{"compound": "Zr5C4O", "space_group": "C2/m", "method": "PBEsol", "density of states within about 0.4 eV of the Fermi energy [states/eV per atom]": 0.294}
{"compound": "RbK2I3", "space_group": "Immm", "system": "(010) surface, 10.7 Å film", "method": "vdW-DF3-opt1", "surface energy σ [J m-2]": 0.16}
{"compound": "lutetium scandium carbide (LuSc3C3)", "space_group": "Cc", "method": "PET-OMat-S (machine-learned potential)", "Hill shear modulus [GPa]": 46.59, "modulus of elasticity (Hill average) [GPa]": 119.0, "highest Gamma-point phonon wavenumber of the calculated cell [cm^-1]": 581.5, "alloy formation enthalpy from the I-43d parent compounds Sc4C3 and Lu4C3 [meV/atom]": 9.056, "ν_H": 0.277, "polycrystalline longitudinal sound velocity [km s⁻¹]": 5.116}
{"compound": "zirconium copper telluride (Zr6CuTe2)", "space_group": "P-62m", "system": "(10-10) surface, 13.1 Å thick film", "method": "r²SCAN", "surface energy σ [J m-2]": 1.37}
{"compound": "tantalum arsenide", "space_group": "I41md", "system": "Hf_Ta center, 1 in every 18 substituted", "method": "PET-MAD-S 1.6 (machine-learned potential)", "ΔE_sub [eV]": -0.89}
{"compound": "CoPt3Ni2 intermetallic", "space_group": "C2/m", "system": "(100) surface, 19.4 Å thick film", "method": "r2SCAN+rVV10", "density of states within about 0.2 eV of the Fermi energy [states/eV per atom]": 0.898, "near-E_F spin polarization [%]": -58.71, "maximum local spin moment [Bohr magnetons]": 2.183}
{"compound": "lanthanum palladium boride (La2Pd6B)", "space_group": "P-3m1", "method": "HISS", "density of states within about 0.4 eV of the Fermi energy [states/eV per atom]": 0.239}
{"compound": "In3Al3P5Sb", "space_group": "Cm", "system": "neutral V_Al center (next to 4 P), 36-atom supercell, elemental reference states", "method": "r²SCAN", "remark": "doubtful", "formation energy [eV]": 4.97}
{"compound": "Mg6RhAg2 intermetallic", "space_group": "P-3m1", "system": "(10-10) surface, 8.0 Å thick film", "method": "r2SCAN+SOC", "electron work function [eV]": 3.74}
{"compound": "double perovskite Sr2YSbO6 (010) surface", "system": "8.8 Å thick film", "method": "PBEsol", "ionization energy [eV]": 5.75}
{"compound": "MgYTl intermetallic", "space_group": "P-62m", "method": "r²SCAN", "lattice constant a [Å]": 7.530, "unit-cell parameter c [Å]": 4.630, "density [g/cc]": 6.959, "mean nearest-neighbour distance [Å]": 3.019, "shortest interatomic contact [Å]": 2.911, "measured": "a = 7.505, c = 4.598 Å (diffraction)"}
{"compound": "hafnium vanadium carbide (Hf2VC3)", "space_group": "I4/mmm", "system": "P_C center (next to 2 Hf and 4 V), 1 in every 15 substituted", "method": "r²SCAN", "lattice constant a [Å]": 3.230, "unit-cell parameter c [Å]": 13.59, "average of the 6 shortest interatomic distances from the doping site [Å]": 2.478, "per-atom volume change ΔV/V_0 [%]": 3.698}
{"compound": "Ag2CdZn3Ga2S8", "space_group": "P1, no. 1", "system": "B-for-Zn substitution (site 3 of 3), 1 in 6", "method": "HSE06", "computed width of the largest electronic gap close to E_F [eV]": 2.385, "computed E_LUMO − E_HOMO [eV]": 0.000}
{"compound": "Ag3Al5 intermetallic", "space_group": "P4/mmm", "system": "(110) surface, 10.1 Å thick film", "method": "EAM (force field)", "surface energy σ [J m-2]": 0.96}
{"compound": "sodium copper selenide (NaCu4Se4)", "space_group": "P-3m1", "method": "r²SCAN", "computed VBM–CBM gap [eV]": 0.00}
{"compound": "Ba2Cu4GeSb3", "space_group": "P-4m2", "system": "neutral Sb-on-Cu antisite (site 1 of 3), 30-atom cell", "method": "HSE12", "density of states within about 0.4 eV of the Fermi energy [states/eV per atom]": 0.264}
{"compound": "Ga2S2Te", "space_group": "I41md", "method": "DD-PBE0", "computed VBM–CBM gap [eV]": 3.11}
{"compound": "RbAu2AsS4 (100) surface", "space_group": "I222", "system": "9.3 Å thick film", "method": "HSE06", "mean nearest-neighbour distance [Å]": 2.379, "vertical distance between the film's topmost and bottommost nuclei [Å]": 9.217, "shortest interatomic contact [Å]": 2.188}
{"compound": "TaIrO4", "space_group": "C2/m", "system": "neutral Ir-on-Ta antisite, 48-atom cell", "method": "PBEsol+SOC", "remark": "doubtful: the moment doesn't fit the electron count, so bands are partly filled on this k-mesh", "net μ_spin per cell [Bohr magnetons]": 0.600, "maximum local spin moment [Bohr magnetons]": 0.172, "largest magnitude of the atomic orbital moment μ_L [Bohr magnetons]": 0.066}
{"compound": "potassium ruthenium oxide (KRuO3)", "space_group": "P21/c", "method": "r²SCAN", "ΔE_f [eV/atom]": -1.35}
{"compound": "zinc vanadium oxide (Zn2VO4)", "space_group": "C2/m", "system": "(100) surface, 10.2 Å thick film", "method": "PBEsol", "magnetization M [μB per atom]": 0.14}
{"compound": "hexagonal hafnium diboride (10-11) surface", "system": "19.2 Å thick film", "method": "vdW-DF-cx", "density of states within about 0.2 eV of the Fermi energy [states/eV per atom]": 0.161}
{"compound": "In3Al3B2N8", "space_group": "Cmm2", "system": "neutral N vacancy (site 4 of 4), 32-atom cell, from the pure elements", "method": "r2SCAN+D3(BJ)", "remark": "doubtful: it includes the strain energy of another functional's geometry", "formation energy [eV]": 1.83}
{"compound": "tungsten molybdenum chromium nitride (WMo2CrN4)", "space_group": "P-6m2", "method": "PBEsol", "average volume per atom [Å³ per atom]": 9.4}
{"compound": "Ti2BN (001) surface", "space_group": "Cmcm", "system": "9.0 Å thick film", "method": "PBEsol", "density of states within about 0.2 eV of the Fermi energy [states/eV per atom]": 0.451}
{"compound": "calcium lanthanum silver telluride (CaLaAgTe3)", "space_group": "P21/m", "system": "(010) surface, 8.7 Å thick film", "method": "HSE06", "ionization energy [eV]": 5.26}
{"compound": "Ga2Sn2Bi intermetallic", "space_group": "P4/mbm", "system": "(100) surface, 8.6 Å thick film", "method": "r²SCAN", "mean nearest-neighbour distance [Å]": 2.877, "vertical distance between the film's topmost and bottommost nuclei [Å]": 7.089, "shortest interatomic contact [Å]": 2.789}
{"compound": "In2Al5AsSb6", "space_group": "Imm2", "system": "neutral In_Al center (site 2 of 5), 28-atom supercell, elemental reference states", "method": "r2SCAN+D3(BJ)", "remark": "doubtful: it includes the strain energy of another functional's geometry", "formation energy [eV]": 0.03}
{"compound": "HfNb4WC4", "space_group": "P-1", "system": "neutral C vacancy (next to 2 Hf, 3 Nb and 1 W), 30-atom cell", "method": "r²SCAN", "average outward displacement of the defect's nearest neighbors [Å]": 0.032, "greatest distance moved by any host atom [Å]": 0.105}
{"compound": "beta-Ti3Au", "system": "Ni_Au center, doped with 12.5% nickel", "method": "HSE12s", "density of states within about 0.4 eV of the Fermi energy [states/eV per atom]": 0.746}
{"compound": "Sr3PdSn3Bi2", "space_group": "P-62m", "system": "(10-10) surface, 14.1 Å film", "method": "r²SCAN", "remark": "doubtful", "electron work function [eV]": 2.96}
{"compound": "Sn5As4P", "space_group": "I4/mmm", "method": "PBEsol", "ΔE_f [eV/atom]": -0.08}